{"formula": "In4CN3", "sg": "#221", "xc": "rSCAN", "density of states within about 0.4 eV of the Fermi level [states/eV per atom]": 0.301}
{"formula": "HfTaSi", "sg": "#62", "case": "neutral antisite Ta on the Hf sublattice (TaHf), pure-element reservoirs, 24-atom supercell", "xc": "DFT (PBEsol)", "formation energy [eV]": 0.43}
{"formula": "TiWGa6", "sg": "#12", "xc": "PET-MAD-S 1.6 (machine-learned potential)", "bulk modulus [GPa]": 122}
{"formula": "PtIn2", "sg": "Fm-3m", "xc": "DFT (PBEsol)", "volume [Å³ per atom]": 21.6, "measured": "volume = 21.37 Å³/atom (diffraction)"}
{"formula": "Cd5S2SeTe2", "sg": "Cm", "case": "neutral S vacancy (site 2 of 2), 30-atom cell, from the pure elements", "xc": "DFT (PBEsol)", "formation energy [eV]": 2.56}
{"formula": "Cd4Hg4Te3SSe4", "sg": "#160", "xc": "PET-OMAD-S (machine-learned potential)", "shear modulus (Hill average) [GPa]": 12.46, "Young's modulus (Hill average) [GPa]": 34.27, "elastic constant C11 [GPa]": 67.72, "elastic constant C12 [GPa]": 37.43, "elastic constant C13 [GPa]": 33.25, "elastic constant C33 [GPa]": 71.05}
{"formula": "Al6As5Sb", "sg": "#156", "case": "substitutional Ge on the As site (GeAs) (site 2 of 5), Ge doping level: 20%", "xc": "r2SCAN0", "remark": "doubtful", "net spin moment of the cell [μB]": 0.250, "largest spin moment on one atom [μB]": 0.105}
{"formula": "layered Li2MnO3", "sg": "#12", "case": "substitutional Pt on the Li site (PtLi) (site 2 of 3), 1 of 12 replaced", "xc": "revPBE", "net spin moment of the cell [μB]": 0.995, "largest spin moment on one atom [μB]": 3.070}
{"formula": "B20 CoSi", "xc": "DFT (PBE)", "volume [Å³ per atom]": 10.9}
{"formula": "Na5C3N6", "sg": "#229", "case": "substitutional H on the C site (HC), 1 of 6 replaced", "xc": "optB86b-vdW", "remark": "doubtful", "density of states within about 0.4 eV of the Fermi level [states/eV per atom]": 0.591}
{"formula": "TaNbCN (010) surface", "sg": "#8", "case": "film thickness 9.0 Å", "xc": "DFT (PBE)", "calculated band gap [eV]": 0.00}
{"formula": "PdPtCl4", "sg": "#7", "case": "two-dimensional crystal, 1-layer-thick film", "xc": "DFT-LDA", "remark": "doubtful", "electron affinity [eV]": 5.28}
{"formula": "Th2Ag (101) surface", "sg": "#140", "case": "film thickness 9.1 Å", "xc": "PET-MAD-S 1.6 (machine-learned potential)", "surface energy [J/m²]": 1.28}
{"formula": "AlInGa2Sb4", "sg": "#8", "xc": "r2SCAN meta-GGA", "remark": "doubtful: it includes the strain energy of another functional's geometry", "energy of mixing from InGaSb2 and AlGaSb2 in the Cm structure [meV/atom]": 2.076}
{"formula": "WZrSi2", "case": "(010) film, about 10 Å thick (on the ordered crystal's own axes), with Hf for the outermost Zr", "xc": "revPBE", "calculated band gap [eV]": 0.00}
{"formula": "cubic Rb2Te", "case": "substitutional Se on the Te site (SeTe), 1 of 8 replaced", "xc": "r2SCAN meta-GGA", "lattice constant a [Å]": 8.496, "mean distance from the doped site to its 8 nearest neighbours [Å]": 3.573, "change in volume per atom [%]": -2.063}